GGA-PBEsol gives the neutral Ga vacancy in InGaO3 in No. 155 (40-atom supercell) a mean outward shift of the defect site's first shell of neighbours of 0.183 Å and a largest shift of a host atom of 0.225 Å.

GGA-PBEsol predicts that YMn2GeC(100) in No. 63 (7.4 Å thick layer) has a work function of 4.01 eV.

SevenNet-l3i5 (machine-learned potential) predicts that neutral interstitial Te in sylvanite AuAgTe4 (24 atoms per supercell, pure elements as reference) has a formation energy of 0.90 eV.

mBJ predicts that P substituting for O (site 2 of 2) in HfTiSi2O8 in I-4m2 (1 in 24) has a net spin moment of the cell of 1 μB and a largest spin moment on one atom of 0.473 μB.

r²SCAN+D3(BJ)-ATM predicts that AlGaN2 in R-3m has a theoretical widest gap near the Fermi level of 3.150 eV and a theoretical gap between filled and empty levels of 3.150 eV.

PW91 gives Sn3GeTe4 in Pm-3m (remark: doubtful: it includes the strain energy of another functional's geometry) an energy of mixing from SnTe and GeTe in the Fm-3m structure of 23.17 meV/atom.

r²SCANh predicts that Zr3TiPd4Sn4 in No. 215 has a theoretical band gap of 0.95 eV.

r²SCAN predicts that the neutral Zr vacancy in ZrTiN in No. 65 (24 atoms per supercell, pure elements as reference) (remark: doubtful: it includes the strain energy of another functional's geometry) has a formation energy of 3.90 eV.

GGA-PBE gives Ge5Si3C4 in Pm a density of states within about 0.4 eV of the Fermi level of 0.069 states/eV per atom.

rev-vdW-DF2 predicts that SnSiGe2(11-20) in No. 156 (6.2 Å thick hydrogen-passivated film) has a theoretical band gap of 1.76 eV.

rev-vdW-DF2 gives an isolated sheet of 2H-tungsten(IV) sulfide in No. 194 (layer number N = 1) an electron affinity of 4.01 eV. Measurements on WS2 (R3m) find an electron affinity of 3.62 eV (film, 1 layer, inverse photoemission with UPS).

r²SCAN predicts that the (010) facet of sinoite (disilicon dinitride oxide) (5.5 Å thick layer) has an ionization energy of 6.56 eV.

GGA-PBEsol gives a neutral C-on-Si antisite (site 1 of 3) in TaSi3C4 in No. 156 (32-atom supercell) a density of states within about 0.4 eV of the Fermi level of 0.230 states/eV per atom.

HSE predicts that Mg3ZnO4 in No. 166 has a theoretical band gap of 5.14 eV.

GGA-PBEsol gives chalcopyrite InGaP2(110) in No. 122 (8.0 Å thick layer) an electron affinity of 4.07 eV.

GGA-PBE gives Sr2TiSnO6 in No. 87 a lattice constant a of 5.655 Å, a lattice constant c of 8.117 Å, a density of 5.601 g/cm³, a mean distance to the nearest neighbour of 2.117 Å and a shortest distance between two atoms of 1.977 Å.

DFT-LDA predicts that TiSiC2(10-10) in No. 186 (14.0 Å thick layer) has an ionization energy of 5.02 eV.

rev-vdW-DF2 predicts that an isolated sheet of orthorhombic palladium disulfide (2 layers thick) has a mean distance to the nearest neighbour of 2.189 Å, a height between the outermost atoms of 5.038 Å and a mean spacing of the layers of 3.718 Å.

PBE+D3(BJ) gives neutral interstitial Al in Ga5AlAs6 in No. 156 (36-atom supercell) a theoretical widest gap near the Fermi level of 0.573 eV and a theoretical gap between filled and empty levels of 0.000 eV.

PW91 predicts that the (001) surface of Nb5Te4 in I4/m (7.3 Å film) (remark: doubtful: it includes the strain energy of another functional's geometry) has a surface energy of 0.97 J/m².

RPBE gives Ga substituting for Al (next to 8 Al and 4 Cu) in CuAl3 in C2/m (1 in 27) a density of states within about 0.4 eV of the Fermi level of 0.335 states/eV per atom.

PBE+D3(BJ) predicts that a sheet of MoSeTe in C2/m (2 layers) has a mean distance to the nearest neighbour of 2.591 Å, a height between the outermost atoms of 10.38 Å and a mean spacing of the layers of 6.705 Å.

r²SCAN predicts that Be2SiGeAs4 in No. 82 has a bulk modulus of 81 GPa.

DFT-LDA gives a substitutional P impurity at the N site in titanium(III) nitride (1-in-16 replacement) (remark: doubtful: it includes the strain energy of another functional's geometry) a substitution energy of 4.90 eV.